First-principles data

DFT-r2SCAN run on ZrCoRuGa (space group F-43m) finished: V/N = 14.6 A^3/atom
r2SCAN+rVV10 run on C12H14CuN4O4 (space group Fdd2) finished: V/N = 9.4 A^3/atom
r2SCAN+U run on Ca5Cu2Ir2O12 (space group P1) finished: V/N = 12.8 A^3/atom
DFT-r2SCAN run on Na3PtSc3O8 (space group R-3m) finished: V/N = 12.3 A^3/atom
r2SCAN+rVV10 run on C13H13ClN4O7 (space group P-1) finished: V/N = 9.7 A^3/atom
DFT-r2SCAN run on Pd5B2 (space group C2/c) finished: V/N = 12.4 A^3/atom [lab value: volume 12.26 Å³/atom (diffraction)]
r2SCAN+rVV10 run on RbCdGeAs2 (space group P-1) finished: V/N = 27.3 A^3/atom [lab value: volume 27.30 Å³/atom (173 K, diffraction)]
DFT-r2SCAN run on Hf3V8Mo (space group P3m1) finished: V/N = 15.6 A^3/atom
DFT-r2SCAN run on MgIr5Al4 (space group P4/mmm) finished: V/N = 13.6 A^3/atom
r2SCAN+rVV10 run on NaCl-type thallium iodide finished: V/N = 42.0 A^3/atom [lab value: TlI (Pm-3m): volume 36.99 Å³/atom (diffraction)]
r2SCAN+rVV10 run on K2AgYBr6 (space group P21/c) finished: V/N = 31.1 A^3/atom
DFT-r2SCAN run on V3Fe4Zn (space group R-3m) finished: V/N = 12.6 A^3/atom